keatite (SiO₂) by HLE17 -> computed widest band gap in the vicinity of the Fermi level 7.110 eV, computed HOMO-LUMO gap 7.110 eV; vs lab value: SiO2 (phase not stated): band gap = 9.0 eV (indirect)
HgCd₂MgTe₄ [Amm2, No. 38], Ga on the Cd site, 1 in 8 by r²SCAN -> computed widest band gap in the vicinity of the Fermi level 0.625 eV, computed HOMO-LUMO gap 0.000 eV
KGeH₃ [P2₁/m, No. 11], Sn on the Ge site, 1 in 6 by r²SCAN -> computed widest band gap in the vicinity of the Fermi level 2.576 eV, computed HOMO-LUMO gap 2.576 eV
SrGeO₃ [Pm-3m, No. 221], Ta on the Sr site, 1 in 8 by rev-vdW-DF2 -> computed widest band gap in the vicinity of the Fermi level 0.785 eV, computed HOMO-LUMO gap 0.000 eV; vs lab value: undoped SrGeO3 (cubic perovskite, Pm-3m): band gap = 2.7 eV
3R beta-CuCNS, Ru on the Cu site, 1 in 8 by MS0 -> computed widest band gap in the vicinity of the Fermi level 0.960 eV, computed HOMO-LUMO gap 0.960 eV; vs lab value: CuCNS (β, R3m): optical gap = 3.6 eV (p-type, absorption edge at 345 nm, diffuse reflectance)
ZnCuF₅ [C2/c, No. 15], neutral F vacancy defect (site 1 of 3), 28-atom cell by r2SCAN+D4 (remark: not the ground state) -> computed widest band gap in the vicinity of the Fermi level 2.911 eV, computed HOMO-LUMO gap 0.000 eV
WMo3Se8 [Imm2] by HSE -> computed widest band gap in the vicinity of the Fermi level 1.419 eV, computed HOMO-LUMO gap 1.419 eV
zinc-blende InP [F-43m], Se substituting for In, 1 in 16 by r²SCAN -> computed widest band gap in the vicinity of the Fermi level 0.817 eV, computed HOMO-LUMO gap 0.000 eV; vs lab value: undoped InP (zincblende, F-43m): band gap = 1.42 eV
InMgF₅ [C2/c, No. 15] by DD-RSH-CAM -> computed widest band gap in the vicinity of the Fermi level 11.73 eV, computed HOMO-LUMO gap 11.73 eV
Ta2VO6 [P42/mnm], Li substituting for Ta, 1 in 8 by HSE (remark: not the ground state; doubtful) -> computed widest band gap in the vicinity of the Fermi level 1.781 eV
Ni2Mn3O8 [C2/m], Cu substituting for Ni, 1 in 8 by HISS -> computed widest band gap in the vicinity of the Fermi level 3.809 eV, computed HOMO-LUMO gap 3.809 eV, total spin magnetic moment of the cell 21 μB, highest spin magnetic moment among all atomic sites 2.730 μB
Zn₂MgO₃ [P-3m1, No. 164], neutral Zn vacancy defect (site 2 of 2), 48-atom cell by HLE16 -> computed widest band gap in the vicinity of the Fermi level 3.124 eV, computed HOMO-LUMO gap 0.000 eV; vs lab value: Zn2MgO3 (alloy, P63mc): band gap = 3.99 eV (film, optical transmission)
Li2TiO3 [C2/c], neutral Li-on-Ti antisite, 36-atom cell by HSE -> computed widest band gap in the vicinity of the Fermi level 2.110 eV, computed HOMO-LUMO gap 1.186 eV, total spin magnetic moment of the cell 3 μB, highest spin magnetic moment among all atomic sites 0.613 μB
Sn2Pt2SSe7 [P1], neutral Pt vacancy (next to 6 Se), 36-atom cell by evGW0@r2SCAN -> computed widest band gap in the vicinity of the Fermi level 1.061 eV, computed HOMO-LUMO gap 1.061 eV
ZnPbS₂ [P3m1, No. 156] by r2SCAN+D3(BJ) -> computed widest band gap in the vicinity of the Fermi level 0.471 eV, computed HOMO-LUMO gap 0.471 eV
Sn₃Zr₂S₅Se₅ [P3m1, No. 156], neutral Zr vacancy defect (next to 6 S), 45-atom cell by r2SCAN0 -> computed widest band gap in the vicinity of the Fermi level 1.454 eV, computed HOMO-LUMO gap 1.454 eV